Calculated properties

crystal	space group	case	theory	result	experimental value
orthorhombic Sr2SnS4	Ama2	+2.4% biaxial strain in the (010) plane	HSE06@PBE	calculated band gap 3.39 eV	-
orthorhombic yttrium(III) oxide	Pccn	-	SevenNet-l3i5 (machine-learned potential)	relative energy E_rel (reference: P42/mcm structure) -168.5 meV/atom	-
CdZn5S3Se3	Cm	-0.5% biaxial strain in the (001) plane	Stillinger-Weber (force field)	energy relative to the unstrained structure 0.416 meV/atom; direction-averaged in-plane stress σip (positive for tension) -0.605 GPa	-
rock-salt erbium monoarsenide	-	-	SevenNet-0 (machine-learned potential)	atomic volume 24.1 Å³/atom	volume 23.54 Å³/atom (diffraction)